First-principles data

GGA-PBE predicts that zinc-blende copper monoxide has a density of states within about 0.2 eV of the Fermi energy of 1.103 states/eV per atom, an average Fermi velocity of 2.907 10⁵ m/s, an isotropic shear modulus μ (Hill approximation) of 19.36 GPa, an isotropic Young's modulus in the Voigt–Reuss–Hill (VRH) scheme of 55.41 GPa, a stiffness matrix element C11 of 145.2 GPa and a stiffness matrix element C12 of 128.5 GPa. Experiment gives CuO (C2/c) a shear modulus of 47 GPa (polycrystal, measured elastic data extrapolated to full density) and a Young's modulus of 125 GPa (polycrystal, measured elastic data extrapolated to full density).
HSE06@PBE gives PbAs2S4 (Pnma) (-2.25% uniaxial strain along [001]) a calculated direct band gap of 1.524 eV.
GGA-PBE gives PdCo2RuGe2 (palladium cobalt ruthenium germanide) (P-6m2) a degree of spin polarisation around EF of -49.53 % and a largest local magnetic moment (spin contribution) of 1.260 μ_B.
GGA-PBEsol predicts that B2Nb2SO7 (Cm) (-3% biaxial strain in the (010) plane) has an average volume per atom of 10 A^3/atom.
optB88-vdW predicts that intermetallic TiNbAl2 (Fm-3m) (remark: without LO-TO splitting) has an ω_max(Γ) of 290 cm⁻¹.
PBE+D4 gives carbon (C) (Fd-3m) (-0.5% biaxial strain in the (001) plane) a calculated band gap of 4.1 eV. In the lab, unstrained C (diamond, Fd-3m) shows a band gap of 5.4 eV (0 K).
GGA-PBEsol predicts that Sc2InAlO6 (scandium indium aluminum oxide) (Cm) (on the lattice of Sc2GaAlO6) (remark: doubtful) has an orientationally averaged effective hole mass (harmonic average) of 3.528 m₀.
GGA-PBEsol predicts that a sheet of CoPS3 has an avg. NN distance rNN of 2.135 Å, a thickness between the outermost atoms of 2.716 Å, a cell length a of 5.709 Å and a ⟨d⟩ from the Co site to its 6 NNs of 2.269 Å.
GGA-PBEsol gives CaAl2HfO6 (calcium aluminum hafnium oxide) (R32) an orientationally averaged effective hole mass (harmonic average) of 0.909 m₀.
r2SCAN meta-GGA predicts that GaAl2Sb2As (Imm2) (+1.5% biaxial strain in the (001) plane) has an average volume per atom of 28 A^3/atom.
PET-OMat-S (machine-learned potential) gives TaNb3P4 (C2) (+1.5% biaxial strain in the (001) plane) a wavenumber of the lowest-lying optical phonon at the Brillouin zone centre (negative if imaginary) of 129.3 cm⁻¹.
GGA-PBEsol gives Zn4SiS6 (Cc) an orientationally averaged effective hole mass (harmonic average) of 0.619 m₀.
GGA-PBE gives TiSn2Si3O12 (P2) a calculated band gap of 3.4 eV.
rev-vdW-DF2 predicts that boron nitride (BN) (P-6m2) (remark: doubtful) has an orientationally averaged effective hole mass (harmonic average) of 0.918 m₀.
HSE06 hybrid DFT gives RuWO5 (P4/nmm) a magnetization M of 0.1 μ_B/atom.
r2SCAN meta-GGA predicts that BiNbTe4 (Imma) (-1% biaxial strain in the (010) plane) has a cell length a of 7.592 Å, a b lattice parameter of 9.009 Å, a length of lattice vector c of 12.07 Å, a volumetric mass density of 6.535 g/cm3, an avg. NN distance rNN of 2.859 Å and a shortest Te–neighbor distance in the first coordination shell of 2.811 Å.
GGA-PBE gives NaLi2CuZrSe4 (P-42m) a formation energy of -1.1 eV/atom.
GFN1-xTB (tight binding) predicts that wurtzite BAs (P63mc) has a stiffness matrix element C33 of 406.5 GPa and a stiffness matrix element C44 of 108.7 GPa.
GGA-PBEsol predicts that rock-salt SnS (Fm-3m) (-1% biaxial strain in the (001) plane) has a wavenumber of the lowest-lying optical phonon at the Brillouin zone centre (negative if imaginary) of 42.71 cm⁻¹.
PET-OMat-S (machine-learned potential) gives fluorite-type Al2Cu (+3% biaxial strain in the (001) plane, other dimensions held) (remark: without LO-TO splitting) an ω_max(Γ) of 266 cm⁻¹.
GGA-PBEsol gives SnSiO4 (P2) a cell length a of 5.738 Å, a b lattice parameter of 5.265 Å, a length of lattice vector c of 8.393 Å, a volumetric mass density of 4.182 g/cm3, an avg. NN distance rNN of 1.720 Å and a β (conventional cell) of 98.03 deg.
MACE-MPA-0 (machine-learned potential) predicts that Ga4PSb2As (Pm) has a θD from elastic constants of 271.5 K.
DFT-LDA gives SnGeSSe (Pm) a calculated band gap of 0.6 eV.
GGA-PBE gives Hg2AsCl (P3m1) a volumetric mass density of 6.547 g/cm3, a cell length a of 4.544 Å, a length of lattice vector c of 7.257 Å and a first-shell ⟨d⟩ at the Hg site of 2.745 Å.
GGA-PBE predicts that copper indium ditelluride (CuInTe2) (C2/m) has a formation energy of -0.1 eV/atom. Experiment gives CuInTe2 (I-42d) a formation enthalpy of -107.1 kJ/mol, or -0.2775 eV/atom.
GGA-PBEsol gives Ag5NS4Cl2 (Amm2) an effective mass of electrons of 0.26 m₀.
DFT-LDA predicts that Al2GeSiO7 (Cm) (-2.25% biaxial strain in the (001) plane) has a calculated direct band gap of 3.672 eV.
GGA-PBEsol gives CsAg3O2 (cesium silver oxide) (P-3m1) (remark: doubtful: it includes the strain energy of another functional's geometry) a formation energy of -0.4 eV/atom.
GGA-PBEsol predicts that silver bismuth sulphide (AgBiS2) (R-3m) (on the lattice of AgBiSe2) has a calculated direct band gap of 1.156 eV.
PET-MAD-S 1.6 (machine-learned potential) gives AlGa3O6 (Cm) (+1% uniaxial strain along [001]) an E_strain of 0.832 meV/atom and a uniaxial stress (tension positive) of 2.665 GPa.
PBE+U gives Cu2MnSnO4 (copper manganese tin oxide) (Pmn2_1) a largest local magnetic moment (spin contribution) of 4.550 μ_B.
mBJ gives Sr2PbMnO6 (strontium lead manganese oxide) (P-3m1) (remark: not the ground state) a largest local magnetic moment (spin contribution) of 2.702 μ_B.